cubic LiCu3TiS4 in #215 by BLYP → energy of formation -0.93 eV per atom
monoclinic CeMoO4Cl in #7 by r2SCAN+D4 → energy of formation -2.77 eV per atom
rock-salt CaTe in Fm-3m by r2SCAN-L → energy of formation -1.85 eV per atom [observed: formation enthalpy -272.1 kJ/mol]
orthorhombic mercury(II) chloride in #62 by PBEsol (remark: it relaxed far from the starting structure) → energy of formation -0.67 eV per atom [observed: formation enthalpy -0.7749 eV/atom (orthorhombic)]
monoclinic potassium hexafluoroyttrate by revPBE → energy of formation -3.25 eV per atom
cristobalite-type boron phosphate by RPBE → energy of formation -2.12 eV per atom
cubic thallium vanadium sulfide in #217 by vdW-DF2 → energy of formation -0.81 eV per atom
Zn2PN3 in Cmc21 by AM05 → energy of formation -0.43 eV per atom
LaPt in Cmcm by vdW-DF-cx → energy of formation -1.15 eV per atom [observed: formation enthalpy -199 kJ/mol (298 K, high temperature calorimetry)]
HfMo2 in Fd-3m by LDA → energy of formation -0.15 eV per atom [observed: formation enthalpy -19.2 kJ/mol, or -0.06633 eV/atom (powder, high-temperature direct synthesis calorimetry)]
FeB-type lanthanum monosilicide by LDA → energy of formation -0.75 eV per atom [observed: formation enthalpy -130 kJ/mol (298 K)]
cubic Co2FeGa in #225 by LAK → energy of formation -0.17 eV per atom [observed: formation enthalpy -103 kJ/mol (give or take 0.027, at 298 K, by direct synthesis calorimetry)]
rutile magnesium fluoride in #136 by HSE06 → energy of formation -3.69 eV per atom [observed: formation enthalpy -1121 kJ/mol]
KAsSe2 in Cc by rVV10 → energy of formation -0.61 eV per atom
defect stannite HgIn2Te4 by BLYP → energy of formation -0.31 eV per atom
MnSn2 in I4/mcm by r²SCAN → energy of formation 0.01 eV per atom [observed: formation enthalpy -27.4 kJ/mol (tetragonal, 298 K)]